Simulation summary

SnBi (Cmce)
functional: DFT (PBEsol)
density of electronic states g(E) within roughly 0.2 eV on either side of the Fermi level: 0.557 states/eV per atom

W2Ru3 (R-3m)
functional: revTPSS
density of electronic states g(E) within roughly 0.2 eV on either side of the Fermi level: 1.184 states/eV per atom

GaRhLi₂ (F-43m)
functional: DFT (PBE)
density of electronic states g(E) within roughly 0.2 eV on either side of the Fermi level: 0.333 states/eV per atom
avg. Fermi velocity vF: 7.718 10⁵ m/s

Nb3Sb (Pm-3n), -1% uniaxial strain along [110]
functional: RPBE
remark: doubtful
density of electronic states g(E) within roughly 0.2 eV on either side of the Fermi level: 0.472 states/eV per atom

NbScC₂ (R-3m), biaxially strained by -1% in the (0001) plane
functional: DFT (PBEsol)
density of electronic states g(E) within roughly 0.2 eV on either side of the Fermi level: 0.157 states/eV per atom
avg. Fermi velocity vF: 5.449 10⁵ m/s
strain-induced change in total energy: 3.764 meV atom⁻¹
average in-plane stress (σxx + σyy)/2 (tensile > 0): -5.286 GPa

Pt₆RhIr (P-6m2)
functional: WC
density of electronic states g(E) within roughly 0.2 eV on either side of the Fermi level: 1.855 states/eV per atom

Mo₂WAl (P2/m), biaxially strained by -1.6% in the (100) plane
functional: DFT (PBEsol)
density of electronic states g(E) within roughly 0.2 eV on either side of the Fermi level: 0.722 states/eV per atom
avg. Fermi velocity vF: 4.027 10⁵ m/s
strain-induced change in total energy: 11.28 meV atom⁻¹
average in-plane stress (σxx + σyy)/2 (tensile > 0): -7.358 GPa

YTiO₃ (P3m1), under 20 GPa
functional: DFT (PBE)
density of electronic states g(E) within roughly 0.2 eV on either side of the Fermi level: 0.365 states/eV per atom
electron spin polarization in an energy window around EF: 94.92 %
largest local spin magnetic moment μ_spin: 0.843 Bohr magnetons
expt.: YTiO3 (Pnma): ordered moment = 0.753 μB (for Ti, the component along the 7.6 Å axis, at 2 K, by neutron diffraction, on a powder)

CoB (Pnma)
functional: r2SCAN meta-GGA
remark: doubtful
density of electronic states g(E) within roughly 0.2 eV on either side of the Fermi level: 0.152 states/eV per atom

marcasite FeTe₂
functional: DFT (PBEsol)
density of electronic states g(E) within roughly 0.2 eV on either side of the Fermi level: 0.126 states/eV per atom
GH: 81.74 GPa
E_Hill: 196.9 GPa
ν_VRH: 0.204
longitudinal sound speed in the polycrystalline material: 5.102 km/s
polycrystalline transverse sound velocity: 3.110 km/s

Cd₂AsI (R-3m)
functional: BLYP
density of electronic states g(E) within roughly 0.2 eV on either side of the Fermi level: 0.254 states/eV per atom
avg. Fermi velocity vF: 5.659 10⁵ m/s

AlTl₃ (P-6m2), under 2 GPa
functional: DFT (PBE)
remark: doubtful
density of electronic states g(E) within roughly 0.2 eV on either side of the Fermi level: 0.332 states/eV per atom

PbSiGe₂ (R3m), -3% equibiaxial strain in (11-20), other strain components zero
functional: DFT (PBEsol)
density of electronic states g(E) within roughly 0.2 eV on either side of the Fermi level: 0.125 states/eV per atom

Ni₃Fe₅ (Im-3m)
functional: SCAN
density of electronic states g(E) within roughly 0.2 eV on either side of the Fermi level: 1.177 states/eV per atom
electron spin polarization in an energy window around EF: -75.90 %
largest local spin magnetic moment μ_spin: 3.063 Bohr magnetons

Nb₂B (I4/mcm)
functional: LAK
density of electronic states g(E) within roughly 0.2 eV on either side of the Fermi level: 0.491 states/eV per atom

GaInSbBr (P3m1)
functional: DFT (PBE)
density of electronic states g(E) within roughly 0.2 eV on either side of the Fermi level: 0.256 states/eV per atom

Sr2ZrNbO6 (I4/m), +2.4% biaxial strain in the (100) plane, other dimensions held
functional: DFT (PBEsol)
density of electronic states g(E) within roughly 0.2 eV on either side of the Fermi level: 0.254 states/eV per atom

RbLaIrO4 (I4mm), +2% biaxial strain in the (100) plane
functional: r2SCAN meta-GGA
density of electronic states g(E) within roughly 0.2 eV on either side of the Fermi level: 0.365 states/eV per atom

NbVC₂ (P-6m2)
functional: rSCAN
density of electronic states g(E) within roughly 0.2 eV on either side of the Fermi level: 0.568 states/eV per atom
avg. Fermi velocity vF: 4.508 10⁵ m/s

HfZr2MoC2N2 (Cm), +1.5% biaxial strain in the (001) plane
functional: r2SCAN meta-GGA
density of electronic states g(E) within roughly 0.2 eV on either side of the Fermi level: 0.453 states/eV per atom
strain-induced change in total energy: 6.870 meV atom⁻¹
average in-plane stress (σxx + σyy)/2 (tensile > 0): 5.760 GPa

TaVN2 (Pmm2)
functional: r2SCAN meta-GGA
remark: doubtful
density of electronic states g(E) within roughly 0.2 eV on either side of the Fermi level: 0.071 states/eV per atom

ZrSi₃C₂Ge₂ (Cmm2), under 5 GPa
functional: r2SCAN meta-GGA
density of electronic states g(E) within roughly 0.2 eV on either side of the Fermi level: 0.208 states/eV per atom

Ga4N (Pm-3m)
functional: DFT (PBE)
density of electronic states g(E) within roughly 0.2 eV on either side of the Fermi level: 0.460 states/eV per atom

NbMo3C2N2 (Pm), -0.8% biaxial strain in the (010) plane
functional: LAK
density of electronic states g(E) within roughly 0.2 eV on either side of the Fermi level: 0.261 states/eV per atom

SnSi₄CGe₄ (R3m), under 2 GPa
functional: DFT (PBEsol)
density of electronic states g(E) within roughly 0.2 eV on either side of the Fermi level: 0.138 states/eV per atom

Mo₂CSi (R-3m)
functional: DFT-LDA
density of electronic states g(E) within roughly 0.2 eV on either side of the Fermi level: 0.768 states/eV per atom
avg. Fermi velocity vF: 3.932 10⁵ m/s

VO₂(R)
functional: DFT (PBEsol)
density of electronic states g(E) within roughly 0.2 eV on either side of the Fermi level: 0.502 states/eV per atom
electron spin polarization in an energy window around EF: 82.88 %

Hf2Ni2Sn (P4/mbm), +0.5% uniaxial strain along [001]
functional: DFT (PBE)
density of electronic states g(E) within roughly 0.2 eV on either side of the Fermi level: 0.436 states/eV per atom
strain-induced change in total energy: 0.155 meV atom⁻¹
uniaxial stress σ (positive in tension): 0.582 GPa

simple cubic Sb
functional: PW91
density of electronic states g(E) within roughly 0.2 eV on either side of the Fermi level: 0.504 states/eV per atom
avg. Fermi velocity vF: 15.55 10⁵ m/s

beta-MoGe₂ (I4/mmm), biaxially strained by +1% in the (001) plane
functional: DFT (PBE)
density of electronic states g(E) within roughly 0.2 eV on either side of the Fermi level: 0.240 states/eV per atom
avg. Fermi velocity vF: 3.766 10⁵ m/s
strain-induced change in total energy: 3.160 meV atom⁻¹
average in-plane stress (σxx + σyy)/2 (tensile > 0): 3.509 GPa

Co2PtNiSi4 (Pm)
functional: TPSS
density of electronic states g(E) within roughly 0.2 eV on either side of the Fermi level: 0.291 states/eV per atom

SnGaCu₆ (Pmm2), biaxially strained by +0.8% in the (001) plane
functional: DFT (PBE)
remark: doubtful: the k-mesh, or the interpolation on it, may be too coarse
density of electronic states g(E) within roughly 0.2 eV on either side of the Fermi level: 0.290 states/eV per atom